First-principles data

| compound | symmetry | case | functional | remark | result | measured |
|---|---|---|---|---|---|---|
| rhombohedral ordered As2S1.5Te1.5 | R3m | - | PBE+D3(BJ) | - | ΔHf -0.11 eV atom⁻¹ | - |
| Si3Ge2Sn | P3m1 | +1% biaxial strain in the (0001) plane | WC | doubtful: the gap is so narrow that the bands may be crossed or inverted | calculated band gap 0.05 eV | - |
| trigonal AgYSe2 | P3m1 | same cell size and shape as AgBiSe2 | HSE06@PBE | - | calculated lowest direct band-gap energy E_dir 1.960 eV | - |
| NaTiSSe | Pmm2 | +1% biaxial strain in the (001) plane | DFT (LDA) | - | D(E) averaged from about 0.2 eV below to about 0.2 eV above EF 0.796 states/eV per atom; DOS spin polarization near EF 50.72 %; largest atomic spin magnetic moment 0.669 μB; strain energy Es 0.369 meV/atom; mean in-plane normal stress in the tension-positive convention 0.376 GPa | - |
| hexagonal WC | P-6m2 | - | AM05 | - | min. optical phonon freq. at Γ (imag. as negative) 601.4 cm-1 | - |
| cubic C | Ia-3 | - | DFT-r2SCAN | - | mass density 3.567 g/cm^3; average distance from each atom to its closest neighbor 1.450 Å; cell length a 4.473 Å; minimum distance from C to any other atom 1.450 Å | C (hexagonal (graphite), P63/mmc): density 2.25 g/cm³ |
| trigonal Sn4C3Ge | P3m1 | (11-20) in-plane biaxial strain of -1.5% | PET-MAD-S 1.6 (machine-learned potential) | - | strain energy Es 5.407 meV/atom; mean in-plane normal stress in the tension-positive convention -3.158 GPa | - |
| orthorhombic Zr3AlN | Cmcm | - | revTPSS | - | D(E) averaged from about 0.2 eV below to about 0.2 eV above EF 0.586 states/eV per atom | - |
| trigonal Ti2NbCN2 | P3m1 | - | DFT-PBE | - | ΔHf -1.31 eV atom⁻¹ | - |
| orthorhombic Pb5TiV4O15 | Cmm2 | - | PBE+U | - | cell length a 5.423 Å; lattice parameter b 27.11 Å; c-axis lattice parameter 4.907 Å | - |
| tetragonal Pb3TiO5 | I4/mcm | - | DFT-PBEsol | - | ΔHf -1.69 eV atom⁻¹ | - |
| cubic Li2AuSn | F-43m | same cell size and shape as Li2AuGe | DFT-PBEsol | without LO-TO splitting | highest Γ-point phonon frequency 416 cm-1 | - |
| alpha-quartz SiO2 | P3221 | - | GW (G0W0 from PBE) | - | calculated lowest direct band-gap energy E_dir 9.066 eV | SiO2 (P42/mnm): optical gap 8.75 eV (single crystal, 290 K, optical absorption threshold) |
| hexagonal MnCo | P-6m2 | - | DFT-PBEsol | - | volume 10.0 Å^3/atom | - |
| trigonal Mo3IrCuAl3 | P3m1 | (0001) in-plane biaxial strain of -1% | DFT-PBEsol | - | D(E) averaged from about 0.2 eV below to about 0.2 eV above EF 0.552 states/eV per atom; strain energy Es 3.448 meV/atom; mean in-plane normal stress in the tension-positive convention -3.563 GPa | - |
| orthorhombic Ta2MoRu3Si3 | Amm2 | - | r2SCAN+rVV10 | - | D(E) averaged from about 0.2 eV below to about 0.2 eV above EF 0.593 states/eV per atom | - |